Computed values

Formula, Space group, Case, Functional, Remark, Result, experiment
In₂CTe, R3m, -, MACE-MPA-0 (machine-learned potential), without LO-TO splitting, maximum zone-center phonon frequency (no LO-TO splitting) 454 1/cm, -
hexagonal diamond silicon, P6₃/mmc, -, CHGNet 0.3.0 (machine-learned potential), without LO-TO splitting, maximum zone-center phonon frequency (no LO-TO splitting) 410 1/cm, "highest zone-centre phonon 516 cm⁻¹ (4-layer polytype, powder, Raman at room temperature)"
Mg₂CrAs₂O₉, Iba2, -, PBE+U, -, magnetic moment 0.1 μB per atom, -
lithium orthoantimonate, I4/mmm, +1.6% isotropic strain within the (001) plane, PBEsol, -, average volume per atom 9 Å³ per atom, "unstrained Li3SbO4 (P2/c): volume 9.49 Å³/atom (293 K, diffraction)"
Sn₂CO₆, C222, -, MACE-MPA-0+D3(BJ) (machine-learned potential), doubtful: it relaxed to a cell whose proportions differ from the given one's by over 8%, lowest optical-branch frequency at the BZ center (negative for an imaginary mode) -142.5 1/cm, -
AlB₇P₈, P6̄m2, -, PBE+D3(BJ), -, electron effective mass 0.39 m_e, -
hexagonal gallium(III) nitride, -, "(112̄0) biaxial strain, ε_∥ = +3%, ε_⊥ = 0", PBEsol, without LO-TO splitting, maximum zone-center phonon frequency (no LO-TO splitting) 616 1/cm, "unstrained GaN (P63mc): highest zone-centre phonon 692 cm⁻¹ (300 K, inelastic x-ray scattering)"
D022 titanium trialuminide, -, -, PBE, -, cell parameter a 3.844 angstrom; unit-cell parameter c 8.622 angstrom; density 3.358 g/cc; avg. NN distance r_NN 2.718 angstrom, "a = 3.83, c = 8.57 Å (D022), density 3.3 g/cm³"
BaCaCr2O6, P4/mmm, -3% biaxial strain in the (001) plane, r²SCAN, not the ground state; doubtful, maximum local spin moment 1.964 Bohr magnetons, -
Pb₃Zn₃SSe₅, P3m1, -, PET-OMAD-S (machine-learned potential), -, average volume per atom 28 Å³ per atom, -
barium manganese arsenide, I4/mmm, -, r²SCAN, -, maximum local spin moment 3.647 Bohr magnetons, "ordered moment 3.88 μB (tetragonal ThCr2Si2-type, for Mn, 10 K, neutron powder diffraction)"
4H-SiC, P63mc, "-3% uniaxial strain along [0001], other dimensions held", PBEsol, -, lowest optical-branch frequency at the BZ center (negative for an imaginary mode) 188.2 1/cm; mean electronic dielectric constant ε_∞ 7.087, "unstrained SiC (4H, P63mc): electronic permittivity 6.78 (along c)"